Computed values

Al3BP4 in P-43m | PBE (remark: without LO-TO splitting) | maximum zone-center phonon frequency (no LO-TO splitting): 563 cm^-1
Co1 Pd1 Si2 W8 in P422 | SevenNet-0 (machine-learned potential) (remark: without LO-TO splitting) | maximum zone-center phonon frequency (no LO-TO splitting): 472 cm^-1
K2Ge2CS in P3m1 | SevenNet-l3i5 (machine-learned potential) (remark: without LO-TO splitting) | maximum zone-center phonon frequency (no LO-TO splitting): 528 cm^-1
LaH2F in P6/mmm, +1.6% uniaxial strain along [11-20] | SevenNet-0 (machine-learned potential) (remark: without LO-TO splitting) | maximum zone-center phonon frequency (no LO-TO splitting): 1184 cm^-1
Ga8P7Sb in Cm | PET-OMat-S (machine-learned potential) (remark: without LO-TO splitting) | maximum zone-center phonon frequency (no LO-TO splitting): 362 cm^-1
Ag1 Li1 in Pm-3m, cell parameters taken from ScAg | PBE (remark: without LO-TO splitting) | maximum zone-center phonon frequency (no LO-TO splitting): 215 cm^-1
Sn2GeSi in P3m1 | PBE (remark: without LO-TO splitting) | maximum zone-center phonon frequency (no LO-TO splitting): 323 cm^-1
Ta4Ti2N3 in C2/m | MACE-MPA-0 (machine-learned potential) (remark: without LO-TO splitting) | maximum zone-center phonon frequency (no LO-TO splitting): 572 cm^-1
Al1 N1 P1 Sb1 in P3m1 | PET-OMat-S (machine-learned potential) (remark: without LO-TO splitting) | maximum zone-center phonon frequency (no LO-TO splitting): 568 cm^-1
Ni1 Pd1 Pt2 Si4 in Pm | MACE-MPA-0 (machine-learned potential) (remark: without LO-TO splitting) | maximum zone-center phonon frequency (no LO-TO splitting): 390 cm^-1
S2 Se2 Sn1 Ti1 in P2/m | PBE+D3(BJ) (remark: without LO-TO splitting) | maximum zone-center phonon frequency (no LO-TO splitting): 330 cm^-1
MoP in P63/mmc | r2SCAN (remark: without LO-TO splitting) | maximum zone-center phonon frequency (no LO-TO splitting): 458 cm^-1; vs experiment: MoP (P-6m2): highest zone-centre phonon = 409 cm⁻¹ (single crystal, Raman at room temperature)
2H-MoTe2 in P63/mmc | LDA (remark: without LO-TO splitting) | maximum zone-center phonon frequency (no LO-TO splitting): 297 cm^-1; vs experiment: highest zone-centre phonon = 290 cm⁻¹ (micro-Raman)
HfSiC2 in P63mc | PET-OMat-S (machine-learned potential) (remark: without LO-TO splitting) | maximum zone-center phonon frequency (no LO-TO splitting): 790 cm^-1
Co3 Pd1 Si4 in Pm | PET-OMat-S (machine-learned potential) (remark: without LO-TO splitting) | maximum zone-center phonon frequency (no LO-TO splitting): 437 cm^-1
Cd1 Pb1 Se2 in P3m1 | PET-OMat-S (machine-learned potential) (remark: without LO-TO splitting) | maximum zone-center phonon frequency (no LO-TO splitting): 164 cm^-1